crystal	space group	case	measured	functional	remark	result
ilmenite CdSnO3	R-3	(0001) surface, 20.0 Å film	-	MACE-MPA-0 (machine-learned potential)	-	surface energy σ 0.63 J/m²
ScGeSbTe4	R3m	neutral Sc-on-Sb antisite, 28-atom cell, from the pure elements	-	DFT-r2SCAN	doubtful: it includes the strain energy of another functional's geometry	formation enthalpy -3.24 eV
rock-salt HfN	Fm-3m	-	-	DFT-PBE	-	mean density of states in a window of roughly ±0.2 eV centred on EF 0.314 states/eV per atom; mean Fermi velocity ⟨vF⟩ 10.65 10⁵ m/s
Pb3CdSn2TeSe5	Cmmm, no. 65	-	-	PET-OMat-S (machine-learned potential)	doubtful: the cell and its end members may not have kept one structure	ΔH_mix relative to Pb3CdSn2Te6 (Cmmm) and Pb3CdSn2Se6 (Cmmm) 10.44 meV atom⁻¹
La3YSc4O12	Pm	-	-	DFT-PBEsol	-	mean interatomic distance between lanthanum and its 8 nearest neighbouring atoms 2.587 Å; mean interatomic distance between yttrium and its 8 nearest neighbouring atoms 2.494 Å
anatase-type ZrO2(110) surface	-	7.1 Å film	ZrO2 (amorphous): mean surface energy = 0.7 J/m² (surface enthalpy, derived from calorimetric data)	DFT-PBEsol	-	surface energy σ 1.69 J/m²
WP	-	(100) film, about 9 Å thick, with C for the outermost P	-	DFT-PBE	-	WF 4.98 eV
CuPt-ordered AlGaAs2	R3m	(11-20) surface, 8.0 Å film	-	PET-OMAD-S (machine-learned potential)	-	surface energy σ 0.70 J/m²
AgAl(11-20) surface	R-3m, no. 166	7.4 Å film	-	DFT-PBE	-	mean density of states in a window of roughly ±0.2 eV centred on EF 0.344 states/eV per atom
MgZnAl4O8	P1, no. 1	In on the Al site (site 4 of 4), 1 in 8	-	DFT-PBE	-	unit cell dimension a 3.149 Å; unit-cell parameter b 5.447 Å; unit-cell parameter c 8.680 Å; average distance from the dopant site to its 6 nearest neighbors 2.195 Å; change in cell volume per atom 3.505 %
nadorite (PbSbO2Cl)	-	(100) slab, 8.5 Å film	-	r2SCAN+rVV10	-	electron affinity (EA) 4.39 eV
2H-MoS2	-	neutral S vacancy, 24-atom cell	-	rev-vdW-DF2	-	calculated widest gap in the density of states around EF 0.256 eV; calculated HOMO-LUMO gap 0.256 eV
InGaS2	R3m	-	-	PBE+D3(BJ)	-	calculated lowest direct band-gap energy E_dir 0.932 eV
ordered GaTe0.25Se0.75	P3m1, no. 156	Hg on the Ga site (site 2 of 4), 1 in 16	-	r2SCAN+D3(BJ)	doubtful: the moment doesn't fit the electron count, so bands are partly filled on this k-mesh	net spin magnetic moment per cell 0.556 Bohr magnetons; maximum local spin moment 0.090 Bohr magnetons
HgAs2O6(11-20) surface	P-31m, no. 162	9.9 Å film	-	DFT-PBEsol	-	electron affinity (EA) 5.23 eV
CrTaC2	R-3m, no. 166	-	-	MACE-MPA-0 (machine-learned potential)	-	atomic volume 9.7 Å^3/atom
MnAlGe	-	(001) surface slab, about 12 Å thick, with In for the outermost Al	-	DFT-PBE	-	mean density of states in a window of roughly ±0.2 eV centred on EF 0.480 states/eV per atom; near-EF spin polarization -17.88 %; maximum local spin moment 1.854 Bohr magnetons
TiPtSi2(100) surface	Pmn2_1, no. 31	3.5 Å film	-	DFT-PBE	doubtful: it includes the strain energy of another functional's geometry	surface energy σ 1.60 J/m²
LaPd2Ge2	I4/mmm, no. 139	Ga on the Ge site, 25% Ga	-	DFT-PBEsol	-	mean density of states in a window of roughly ±0.4 eV centred on EF 0.630 states/eV per atom
InGaAsSb	R3m, no. 160	under +1.5% of biaxial strain in the (0001) plane (on the ordered crystal's own axes)	-	DFT (LDA)	-	unit cell dimension a 4.332 Å; unit-cell parameter c 20.96 Å
zinc-blende InP	F-43m	(110) surface, 10.4 Å film	ionisation energy = 5.69 eV ((110) face, photothreshold)	HSEsol	-	valence band maximum below the vacuum level 5.65 eV
Ga3Ge2	R-3m, no. 166	neutral Ge on the Ga site (next to 9 Ga and 3 Ge), 35-atom cell, Ga-rich	-	DFT-r2SCAN	doubtful: it includes the strain energy of another functional's geometry	formation enthalpy -0.43 eV
face-centered cubic Al	-	neutral interstitial H atom, 27-atom cell, from the pure elements	-	LAK	doubtful: it includes the strain energy of another functional's geometry	formation enthalpy 0.92 eV
low cristobalite (SiO2)	-	(001) slab, 7.0 Å film	SiO2 (amorphous): ionisation energy = 9.4 eV	DFT-HSE06	-	valence band maximum below the vacuum level 9.32 eV
CrB	Cmcm	neutral H interstitial, 24-atom cell	-	revTPSS	-	mean density of states in a window of roughly ±0.4 eV centred on EF 0.650 states/eV per atom
ordered GeS0.5Se0.5	Pmc2_1, no. 26	-	-	DFT (LDA)	-	atomic volume 20.2 Å^3/atom
ordered AlSe0.75S0.25	P3m1, no. 156	Cl on the S site, 1 in 4	-	PBE+D3(BJ)	-	ΔE_sub 0.94 eV
TeSeO6	C2, no. 5	-	-	PBE+D3(BJ)	-	calculated electronic band gap 2.00 eV
Si4C3Ge	Amm2, no. 38	-	-	DFT-PBEsol	-	unit cell dimension a 3.166 Å; unit-cell parameter b 6.678 Å; unit-cell parameter c 9.469 Å
FeB-type TiSi	Pnma	neutral O interstitial, 32-atom cell	-	DFT-r2SCAN	-	mean density of states in a window of roughly ±0.4 eV centred on EF 0.426 states/eV per atom
monoclinic KO3Cl(010) surface	-	5.6 Å film	bulk KO3Cl (P21/m): band gap = 8.0 eV (reflection and photoemission yield spectra)	HSE06@PBE	-	calculated electronic band gap 6.96 eV
β-LiAl(110) surface	Fd-3m, no. 227	4.5 Å film	-	DFT (LDA)	-	mean density of states in a window of roughly ±0.2 eV centred on EF 0.325 states/eV per atom